DFT results

compound & space group & system & experiment & theory & remark & static dielectric constant ε$_0$ \\
\hline
Na$_3$PS$_2$Se$_2$ & Fmm2, no. 42 & - & - & PBE & - & 11.5 \\
TiSiO$_4$ (titanium orthosilicate) & Cmmm, no. 65 & +3% [001] uniaxial strain & Ti0.5Si0.5O2 (alloy): static permittivity 23 (sol-gel film calcined at 600 C, 0.5 kHz to 13 MHz, approximate) & PBEsol & doubtful & 101.8 \\
SnSi$_3$C$_4$ & P3m1, no. 156 & - & - & PBE & - & 11.4 \\
MgCdSSe & P3m1 & -2.4% biaxial strain in the (10-10) plane, other dimensions held & - & PBE & - & 8.3 \\
gallium aluminum nitride (GaAlN$_2$) & P3m1, no. 156 & biaxially strained by +2% in the (11$\bar{2}$0) plane, cell otherwise fixed & - & PBEsol & - & 10.0 \\
wurtzite gallium nitride & - & - & static permittivity 9 (300 K) & PBEsol & - & 10.4 \\
Li$_2$O (lithium oxide) & Fm$\bar{3}$m, no. 225 & biaxial ε$_∥$ = +1.6%, (111) plane & unstrained Li2O (Fm-3m): static permittivity 6 (at 7-15 GHz, before irradiation, microwave cavity perturbation) & PBEsol & - & 7.6 \\
bixbyite lanthanum oxide & - & - & La2O3 (Ia-3): static permittivity 16 (film, 9 nm, MOS capacitance at room temperature) & r²SCAN & - & 17.3 \\